Q: What does r2SCANh give for Lu3AlO6 (space group R-3)?
A: The net magnetic moment μ is 0.00 μB per atom.

Task: estimate the r²SCAN result for Au$_{5}$Mg$_{3}$ (space group Cmmm).
Answer: exothermicity of the N$_{2}$ uptake reaction 1.57 eV per molecule and first-step N$_{2}$ uptake by mass 1.2 %

Q: What does r²SCAN give for AgKTe (space group P6$_{3}$/mmc)?
A: The formation energy from the elements is -0.77 eV atom⁻¹.

Task: estimate the r²SCAN result for Hf2MnFe (space group P4/mmm).
Answer: highest magnetic moment on any atom 2.92 μB, saturation magnetic polarisation J$_{s}$ 0.24 T, magnitude of the spin polarisation P at the Fermi energy 46 % and energy of the lowest non-ferromagnetic order relative to the ferromagnetic state -6 meV per magnetic atom

Task: estimate the HSE result for TaTl$_{3}$Se$_{4}$ (space group I-43m).
Answer: calculated band-gap energy 2.78 eV

Task: estimate the HSE result for ScKCs$_{2}$F$_{6}$ (space group Fm-3m).
Answer: atomic volume 19.9 Å³ per atom

Task: estimate the r²SCAN result for BaP$_{2}$N$_{4}$ (space group Ama2).
Answer: rigidity modulus 79 GPa and Young modulus 202 GPa

Q: What does GGA-PBE give for Na2Cu2Si4O11 (space group P-1)?
A: The atomic volume is 14.5 Å³ per atom.
When it is measured, the volume is 13.62 Å³/atom (298 K, diffraction).

Q: What does r2SCAN+U give for K3Ni3MnO8 (space group C2/m) (remark: the magnetic order is undecided)?
A: The net magnetic moment μ is 0.27 μB per atom.

Task: estimate the HSE result for TlKSe (space group F-43m).
Answer: calculated band-gap energy 1.84 eV

Task: estimate the r²SCAN result for WNb$_{2}$B$_{6}$ (space group P6/mmm).
Answer: formation energy from the elements -0.53 eV atom⁻¹

Task: estimate the r2SCAN+rVV10 result for KSr2I4Br (space group I4/mcm).
Answer: formation energy from the elements -1.96 eV atom⁻¹